Benchmark for Ti9Fe2Ru18B8 (P4/mbm)

Volume
- calculated, r²SCAN: 12.35 Å³/atom
- expt.: 12.32 Å³/atom (293 K, diffraction)